Calculations on C14H8O2 (P21/c, no. 14) (at 1.5 GPa) with HSE06+D3 yield a calculated energy band gap of 3.0 eV.
With PBEsol+D3(BJ), we obtain for Ca6Cd2N (Fm-3m) (+1% biaxial strain in the (111) plane, other dimensions held) an electronic DOS in a window of about ±0.2 eV centered on the Fermi energy of 0.830 states/eV per atom.
Calculations on Sr2InBi5 (I4/mmm, no. 139) with PBEsol yield a D_calc of 9.071 g/cm3, a mean nearest-neighbour (NN) spacing of 3.506 Å, a unit cell dimension a of 7.028 Å, a cell parameter along the c axis of 9.896 Å and a mean distance between the strontium site and the 12 closest atoms of 3.509 Å.
With PBEsol, we obtain for TiVIr6 (P-6m2, no. 187) a ΔHf of -0.6 eV/atom.
With AM05+U, we obtain for CaGdPTe (R3m, no. 160) a largest local magnetic moment (spin contribution) of 6.901 Bohr magnetons.
Calculations on Pd10InHgSe2 (I4/mmm, no. 139) (-2% biaxial strain in the (001) plane) with PET-MAD-S 1.6 (machine-learned potential) yield an average volume per atom of 16 Å3/atom.
Calculations on TaCo2 (Fd-3m, no. 227) (spins ferromagnetic) with PBEsol yield an electronic DOS in a window of about ±0.2 eV centered on the Fermi energy of 1.410 states/eV per atom, an electron spin polarization in an energy window around EF of -14.92 % and a largest local magnetic moment (spin contribution) of 0.282 Bohr magnetons.
With PBEsol+D3(BJ), we obtain for Bi2Te3 (R-3m, no. 166) a calculated energy band gap of 0.0 eV. In experiments on Bi2Te3 (R-3m), the band gap is 0.15 eV (rhombohedral tetradymite, spectroscopy).
With r²SCAN, we obtain for Nb8V (I4/mmm) an electronic DOS in a window of about ±0.2 eV centered on the Fermi energy of 1.398 states/eV per atom.
With r²SCAN, we obtain for NbTa2SiC4 (P3m1, no. 156) a ΔHf of -0.1 eV/atom.
With LDA, we obtain for Ni2MnGa (I4/mmm, no. 139) (at 15 GPa) an electronic DOS in a window of about ±0.2 eV centered on the Fermi energy of 0.720 states/eV per atom, an average Fermi velocity of 2.781 10⁵ m/s, an electron spin polarization in an energy window around EF of -27.99 %, a largest local magnetic moment (spin contribution) of 2.749 Bohr magnetons, a magnetocrystalline anisotropy per atom (positive favours an easy axis over an easy plane) of -0.196 meV atom⁻¹ and a MAE per unit volume (positive for easy-axis anisotropy) of -2.990 MJ/m³. Experimentally, Ni2MnGa (tetragonal martensite) at ambient pressure has an ordered moment of 2.83 μB (for Mn, extrapolated to 0 K by fit, polarised neutron scattering) and a magnetic anisotropy constant of 0.117 MJ/m³ (single crystal, below 276 K).
With SevenNet-0 (machine-learned potential), we obtain for Mg6SnSSe6 (R3m, no. 160) a ΔHf of -1.1 eV/atom.
With rMGGAC, we obtain for Zr4Te5S (C2/m, no. 12) (remark: doubtful) an electronic DOS in a window of about ±0.2 eV centered on the Fermi energy of 0.335 states/eV per atom.
Calculations on MgTiFe4 (F-43m, no. 216) (-0.5% uniaxial strain along [111]) with SCAN+rVV10 (remark: doubtful) yield a magnetic moment of 1.1 μ_B/atom.
Calculations on Cu2Cr3TaS8 (R-3m, no. 166) with HSE12 (remark: not the ground state) yield a largest local magnetic moment (spin contribution) of 2.986 Bohr magnetons.
With r2SCAN+D3(BJ), we obtain for C31H16Br2N9 (P-1) (remark: without LO-TO splitting) an ω_max(Γ) of 3259 cm-1.
Calculations on C6H2Cl2O4 (P21/c) (-1% biaxial strain in the (001) plane) with rVV10 yield an average volume per atom of 12 Å3/atom. Experimentally, unstrained C6H2Cl2O4 (P21/c) has a volume of 12.31 Å³/atom (100 K, diffraction).
Calculations on SnAu2SbBi2 (Cm) with HISS+SOC yield a calculated energy band gap of 0.0 eV.
With PBEsol, we obtain for MoC (P63/mmc, no. 194) a D_calc of 8.742 g/cm3, a mean nearest-neighbour (NN) spacing of 2.190 Å, a unit cell dimension a of 2.887 Å, a cell parameter along the c axis of 5.681 Å and a mean distance between the carbon site and the 6 closest atoms of 2.190 Å. In experiments on MoC (WC type, P-6m2), the density is 8.774 g/cm³ (298 K, theoretical, from lattice constants).
With r2SCAN+rVV10, we obtain for C19H14F6N2 (P-1, no. 2) (at 1.5 GPa) an average volume per atom of 9 Å3/atom. When C19H14F6N2 (P-1) at ambient pressure is measured, the volume is 10.38 Å³/atom (90 K, diffraction).
Calculations on Li2NbVSe4 (P-6m2, no. 187) with PET-OMat-S (machine-learned potential) yield a lowest Γ-point phonon frequency excluding acoustic modes (imaginary reported as negative) of 43.98 cm-1.
Calculations on Cr2Hf2C3 (R3m, no. 160) with r²SCAN yield a unit cell dimension a of 3.171 Å, a cell parameter along the c axis of 27.60 Å, a D_calc of 10.30 g/cm3, a mean nearest-neighbour (NN) spacing of 2.094 Å, a minimum first-shell distance around C of 1.895 Å and a longest center-to-vertex distance in the C coordination polyhedron of 2.304 Å.
Calculations on PdNi2AsTe (P21/m, no. 11) with r²SCAN yield a ΔHf of -0.3 eV/atom.
With HSE06, we obtain for Ta2IrO6 (P-3m1, no. 164) (on the lattice of Ru2IrO6) a calculated energy band gap of 0.0 eV.